| Crystal | Symmetry | Case | Theory | Remark | Result | experimental value |
|---|---|---|---|---|---|---|
| Ta7Mo | I4/mmm | - | OFR2 | - | calculated VBM–CBM gap 0.0 eV | - |
| Sr3Ga3Ge2TaO14 | P321 | - | HSE | - | mean atomic volume 14 Å^3/atom | - |
| Zr₂FeSi₂ | #12 | uniaxial [001] strain of -1% | GGA-PBEsol | - | average DOS within approximately ±0.2 eV of the Fermi level 0.543 states/eV per atom; E_strained − E_unstrained 1.161 meV/atom; tension-positive uniaxial stress -2.485 GPa | - |
| HfCo2Sn | P42/mmc | - | GGA-PBEsol | - | E_f -0.3 eV/atom | - |
| NaBaTiBiO₆ | #216 | -1% isotropic strain within the (001) plane | BLYP | doubtful | average electron effective mass 0.35 mₑ | - |
| LuCu₅ | #216 | - | r²SCAN+SOC | - | E_f -0.2 eV/atom | formation enthalpy -112.8 kJ/mol (powder, direct synthesis calorimetry) |
| BeZnSnGeP₄ | #40 | - | PET-MAD-S 1.6 (machine-learned potential) | - | E_f -0.3 eV/atom | - |
| Lu₂MoO₆ | #121 | - | PET-OMAD-S (machine-learned potential) | - | mean atomic volume 14 Å^3/atom | - |